Calculated properties

Task: estimate the r²SCAN result for the (010) surface of Pt3Cu7 [C2/m] (7.5 Å film).
Answer: density of states within about 0.2 eV of the Fermi level 0.416 states/eV per atom

Task: estimate the HSE06 result for YScAsSe [No. 160].
Answer: density of states within about 0.4 eV of the Fermi level 0.411 states/eV per atom

Task: estimate the r²SCAN result for the (11-20) surface of InAlPSb [R3m] (10.5 Å film).
Answer: surface energy 0.3 J/m²

Q: What does TM give for KNaTl₂Cl₈ [No. 82] (remark: doubtful)?
A: The hole mass (harmonic mean over directions) is 3.019 m_e.

Task: estimate the HSE06 result for the (100) surface of In2PAs [Pca21] (7.3 Å film).
Answer: calculated band gap 1.9 eV

Q: What does r²SCAN give for the neutral Cᵢ defect in Mg₆In₂Ga [No. 189] (27-atom supercell)?
A: The largest shift of a host atom is 0.635 Å.

Q: What does PBEsol give for the neutral V_Ge defect in Zr₂PdGe₂ [No. 127] (30-atom supercell)?
A: The density of states within about 0.4 eV of the Fermi level is 0.556 states/eV per atom.

Q: What does rev-vdW-DF2 give for a two-dimensional crystal of BiSbSeTe₂ [No. 160] (1 monolayer)?
A: The hole mass (harmonic mean over directions) is 0.368 m_e.

Task: estimate the MS-B86bl result for the neutral Vac_C defect in V₃SiC [No. 62] (40-atom supercell).
Answer: density of states within about 0.4 eV of the Fermi level 0.612 states/eV per atom

Q: What does rev-vdW-DF2 give for a (110) surface slab of PdSn (thickness t ≈ 10 Å)?
A: The work function is 4.5 eV.

Q: What does PET-MAD-S 1.6 (machine-learned potential) give for the Sc_Y defect in Mg₃Y₃CuZnAl [No. 174] (1/9 substitution)?
A: The substitution energy is 0.3 eV.

Q: What does r²SCAN give for monoclinic ZnP₂?
A: The lattice constant a is 8.804 Å, the lattice constant b is 7.268 Å, the lattice constant c is 7.538 Å and the β of the conventional cell is 102.4 °.
Measurements on ZnP2 (P21/c) find a = 8.863, b = 7.288, c = 7.56 Å (on the paper's own axes).